Simulation summary

Q: What does DFT-PBEsol give for MoN (space group P63mc) (remark: without LO-TO splitting)?
A: The highest phonon wavenumber at q = 0 (without LO–TO splitting) is 734 cm⁻¹.

Task: estimate the DFT-PBEsol result for LaRhGe3 (space group I4mm).
Answer: ρ 7.875 g/cm3, average nearest-neighbour interatomic distance 2.569 Å, unit cell dimension a 4.396 Å, unit cell dimension c 10.03 Å and Rh-site bond length averaged over the 5 nearest neighbours 2.423 Å
Measurements on it find a = 4.419, c = 10.049 Å (body-centred tetragonal, non-centrosymmetric, 300 K, powder XRD).

Q: What does DFT-PBEsol give for Ti2NBr (space group P-6m2)?
A: The B_0 is 147 GPa.

Task: estimate the Stillinger-Weber (force field) result for ordered Hg0.5Zn0.5S (space group P63mc).
Answer: elastic stiffness coefficient c44 23.27 GPa, VRH Poisson's ratio 0.353, longitudinal sound velocity v_l (polycrystalline) 4.502 km/s, speed of sound (shear waves, polycrystal) 2.145 km/s and θ_D from elastic constants 255.1 K

Task: estimate the rev-vdW-DF2 result for InBN2 (space group P-6m2).
Answer: ρ 4.964 g/cm3, average nearest-neighbour interatomic distance 1.867 Å, unit cell dimension a 3.080 Å, unit cell dimension c 18.77 Å and In-site bond length averaged over the 3 nearest neighbours 1.955 Å

Q: What does DFT-r2SCAN give for CoAl3 (space group Pm-3m) ([111] axis strained by +3%, remaining dimensions unchanged)?
A: The near-Fermi-level density of states (DOS, window half-width ≈ 0.2 eV) is 0.344 states/eV per atom, the average band velocity magnitude at E_F is 5.653 10⁵ m/s, the total energy per atom referenced to zero strain is 8.185 meV atom⁻¹ and the stress along the uniaxial loading direction (positive for tension) is 6.412 GPa.

Q: What does DFT-PBEsol give for Li4TaBiNb2O12 (space group R3) (-3% [0001] uniaxial strain)?
A: The calculated bandgap energy is 2.15 eV.

Task: estimate the DFT-PBE result for ordered Ta0.25Nb0.75N (space group Pmm2) (remark: doubtful).
Answer: reciprocal of the direction-averaged inverse hole effective mass 0.859 mₑ

Q: What does DFT-r2SCAN give for KTaO3 (space group Amm2)?
A: The formation enthalpy is -2.93 eV atom⁻¹.
As measured, KTaO3 (perovskite, Pm-3m) has a formation enthalpy of -1408 kJ/mol (powder, calorimetry).

Q: What does DFT-r2SCAN give for MoRu9 (space group P-6m2) (-1.5% isotropic strain within the (0001) plane)?
A: The out-of-plane strain normal to (0001) is 0.873 %.

Task: estimate the MEAM (force field) result for rock-salt TiN (space group Fm-3m) (-2% uniaxial strain along [001]).
Answer: total energy per atom referenced to zero strain 7.698 meV atom⁻¹ and stress along the uniaxial loading direction (positive for tension) -13.27 GPa

Q: What does DFT-PBEsol give for Mg2CdO3 (space group Immm) (+3% biaxial strain in the (001) plane, other dimensions held)?
A: The reciprocal of the direction-averaged inverse hole effective mass is 1.201 mₑ, the total energy per atom referenced to zero strain is 19.47 meV atom⁻¹ and the average in-plane stress (tensile positive) is 9.396 GPa.

Task: estimate the DFT-PBE result for LaPt (space group Cmcm).
Answer: near-Fermi-level density of states (DOS, window half-width ≈ 0.2 eV) 0.707 states/eV per atom and average band velocity magnitude at E_F 5.490 10⁵ m/s

Task: estimate the HSE06@PBE result for SnGe2N4 (space group R3m) (+3.6% shear, axes [1-100] and [11-20]).
Answer: calculated bandgap energy 2.03 eV

Q: What does DFT-HSE06 give for InGaAl2As3Sb (space group P21)?
A: The calculated smallest direct gap is 1.421 eV.

Q: What does DFT (LDA) give for InB5N6 (space group P-62m)?
A: The calculated smallest direct gap is 3.159 eV.

Q: What does DFT-PBE give for AlB3N2P2 (space group P3m1)?
A: The reciprocal of the direction-averaged inverse hole effective mass is 0.388 mₑ.

Q: What does GFN1-xTB (tight binding) give for hexagonal graphite (C) (remark: without LO-TO splitting)?
A: The highest phonon wavenumber at q = 0 (without LO–TO splitting) is 1505 cm⁻¹.
As measured, it has a highest zone-centre phonon of 1587 cm⁻¹ (graphite, single crystal, E1u mode, infrared-active).

Task: estimate the BLYP result for Zn2PCl (space group P-4m2).
Answer: calculated smallest direct gap 0.578 eV

Q: What does DFT-r2SCAN give for CsTlCl3 (space group Fm-3m)?
A: The electron band mass is 0.32 mₑ.

Task: estimate the DFT-PBEsol result for CdCoO2 (space group P-4m2) (+0.5% [110] uniaxial strain).
Answer: average volume per atom 13.4 Å³/atom

Task: estimate the LDA+SOC result for ZrIrSi2 (space group Pmc21) (remark: doubtful: the average over energy may be far from the value at the Fermi level itself, and can even change the other way).
Answer: near-Fermi-level density of states (DOS, window half-width ≈ 0.2 eV) 0.526 states/eV per atom

Task: estimate the DFT-PBEsol result for HgSn2 (space group Fm-3m).
Answer: minimum optical phonon frequency ω_min at the Γ point (imaginary modes negative) 72.54 cm⁻¹

Task: estimate the DFT-PBE result for LaY2 (space group P-6m2).
Answer: near-Fermi-level density of states (DOS, window half-width ≈ 0.2 eV) 1.890 states/eV per atom

Q: What does DFT (LDA) give for 2H-WSe2 (under biaxial strain of +1% in the (0001) plane, other dimensions fixed)?
A: The static dielectric constant is 13.1.
In experiments on unstrained WSe2 (P63/mmc), the static permittivity is 9 (along c).

Task: estimate the DFT-PBEsol result for InGaAlN3 (space group P3m1).
Answer: electron band mass 0.13 mₑ

Q: What does DFT (LDA) give for VNbO4 (space group P-4m2)?
A: The near-Fermi-level density of states (DOS, window half-width ≈ 0.2 eV) is 0.441 states/eV per atom, the spin polarisation of the electronic states near the Fermi level is 82.20 % and the largest on-site spin moment is 1.502 Bohr magnetons.

Task: estimate the DFT-PBEsol result for SrSnO3 (space group R-3) (-3% [0001] uniaxial strain).
Answer: unit cell dimension a 5.648 Å, unit cell dimension c 15.61 Å, ρ 5.876 g/cm3, average nearest-neighbour interatomic distance 2.138 Å, distance from tin to the closest atom in its first coordination shell 2.071 Å and maximum first-shell bond length around tin 2.131 Å
In the lab, unstrained SrSnO3 (orthorhombic, Pnma) shows a density of 6.56 g/cm³ (powder, X-ray density).

Q: What does DFT-PBE give for WZ InP (at 0.5 GPa)?
A: The average volume per atom is 26.2 Å³/atom.
As measured, InP (F-43m) at ambient pressure has a volume of 25.03 Å³/atom (diffraction).

Q: What does PET-OMat-S (machine-learned potential) give for LaY3Al8 (space group C2/m)?
A: The Voigt–Reuss–Hill shear modulus is 55.43 GPa, the polycrystalline Young's modulus (Hill) is 132.1 GPa, the highest Gamma-point phonon wavenumber of the calculated cell is 367.2 cm⁻¹, the ΔE relative to the P-4m2 configuration is -3.629 meV atom⁻¹, the VRH Poisson's ratio is 0.192 and the longitudinal sound velocity v_l (polycrystalline) is 5.944 km/s.

Task: estimate the HSE06@PBE result for orthorhombic CaCl2 (space group Pnnm).
Answer: calculated bandgap energy 6.91 eV
In experiments on it, the band gap is 10.5 eV (single crystal, XPS and quantum yield).

Task: estimate the DFT-PBE result for NiSnO3 (space group R-3).
Answer: average volume per atom 11.5 Å³/atom